Calculated properties

Substitutional B on the Si site in orthorhombic tridymite (SiO2) in C222_1 (1-in-12 replacement) was studied in PBEsol, where its total spin moment per cell equals 1 Bohr magnetons and its largest single-site spin moment (m_max) equals 0.166 Bohr magnetons.
Within r²SCAN+D3(BJ), BiSbTe3 in R3m is found to have an a of 4.337 Å, a c of 31.13 Å, a ρ of 7.010 g/cc, an average distance from each atom to its closest neighbor of 3.059 Å and a mean layer spacing of 10.38 Å.
Within PBEsol, a (10-11) thin film of Sb (approx. thickness 11 Å, As instead of the outermost Sb) (remark: doubtful: a label or description may not fit the structure that was computed) is found to have a density of electronic states g(E) within roughly 0.2 eV on either side of the Fermi level of 0.320 states/eV per atom.
orthorhombic CaH2 was studied in PET-OMat-S+D3(BJ) (machine-learned potential), where its atomic volume equals 11.3 Å3/atom. Measurements on it find a volume of 12.23 Å³/atom (293 K, diffraction).
A (001) slab of C11b NbSi2 in I4/mmm (8.2 Å slab) was studied in PBEsol, where its work function Φ equals 4.33 eV. In the lab, NbSi2 (P6222) shows a work function of 4.18 eV (298 K).
A freestanding sheet of ScSbSeTe2 in R3m (3L) was studied in PBE+D3(BJ) (remark: doubtful), where its work function Φ equals 3.29 eV.
YTaO4 in P2_1/c was studied in PBE, where its atomic volume equals 13.4 Å3/atom. In experiments on YTaO4 (P2/c), the volume is 12.25 Å³/atom (diffraction).
Within PBEsol, YNbO4 in P2_1 is found to have a bulk elastic modulus of 150 GPa.